Crystal, Symmetry, Case, Method, Remark, Result, lab value
CuSO4, Pnma, -, PBE+D3, "of the electrons alone, at long wavelengths", refractive index 2.70; birefringence 0.296, "refractive index 1.733 (chalcocyanite, at 589 nm)"
D03 Fe3Ga, "Fm-3m, No. 225", -, OFR2, -, lattice constant a 5.697 Å, a = 5.812 Å
BaCrO4, Pnma, on the r2SCAN structure, PBE0, -, calculated least direct gap 5.18 eV, "band gap 2.63 eV (powder, UV-visible diffuse reflectance)"
Al2O4Zn spinel, "Fd-3m, No. 227", -, DFT (PBEsol), -, lattice constant a 8.091 Å, "a = 8.12 Å (gahnite, spinel)"
diamond cubic Si, -, -, LAK, "the same as without the splitting, since it has no polar mode", highest phonon at Γ with LO-TO splitting 524 cm⁻¹, zone-centre LO phonon 518 cm⁻¹ (300 K)
hexagonal B2Ti, -, -, r2SCAN+D3, -, volume 8.4 Å³/atom, volume 8.55 Å³/atom (diffraction)
AgI, F-43m, -, r2SCAN+D3, "of the electrons alone, at long wavelengths", refractive index 2.17; birefringence 0.000, "refractive index 2.22 (sphalerite, at 589 nm); AgI (iodyrite, P63mc): size of the birefringence 0.01 (single crystal, at 589 nm)"
hcp Re, -, -, r2SCAN meta-GGA, -, isotropic Young's modulus 473 GPa; isotropic Poisson's ratio 0.299; elastic constant C11 657 GPa; elastic constant C12 291 GPa; elastic constant C13 228 GPa; elastic constant C33 716 GPa, "Young's modulus 460 GPa (hcp, 293 K), Poisson's ratio 0.3, C11 616 GPa (single crystal), C12 275.3 GPa (hexagonal, single crystal, 298 K), C13 195.9 GPa (hexagonal, single crystal, 293 K, ultrasonic), C33 683.5 GPa (hexagonal, single crystal, 298 K)"
O3PrSc, "Pnma, No. 62", -, r2SCAN+rVV10, -, static dielectric constant 23.0, "O3PrSc (Pnma): static permittivity 29 (film, along b, microwave microscopy)"
B19 TiPt, Pmma, -, optB86b-vdW, -, formation energy -0.94 eV/atom, -
monoclinic Cu2GeS3, -, -, DFT (PBEsol), -, lattice constant a 6.383 Å; lattice constant b 11.123 Å; lattice constant c 6.416 Å; cell angle β 109.22 degrees, "a = 6.449, b = 11.319, c = 6.428 Å (on the paper's own axes)"
Ba2Ge2O8Ti, "Cmm2, No. 35", -, revPBE+D3, "of the electrons alone, at long wavelengths", refractive index 1.86; birefringence 0.0472, -
KGaSnSe4, I222, -, AM05, -, formation energy -0.70 eV/atom, -
rock-salt GdN, -, -, BLYP, -, spin moment of Gd 6.83 μB, "GdN (Fm-3m): ordered moment 7 μB (film, 79.4 nm, for Gd, SQUID saturation magnetisation)"
spinel Cr2S4Zn, "Fd-3m, No. 227", -, PBE+U, without LO-TO splitting, highest zone-center phonon 360 cm-1, -
spinel CdCr2O4, Fd-3m, -, optB86b-vdW, in its own antiferromagnetic order, magnetic moment 0.00 μB/atom, -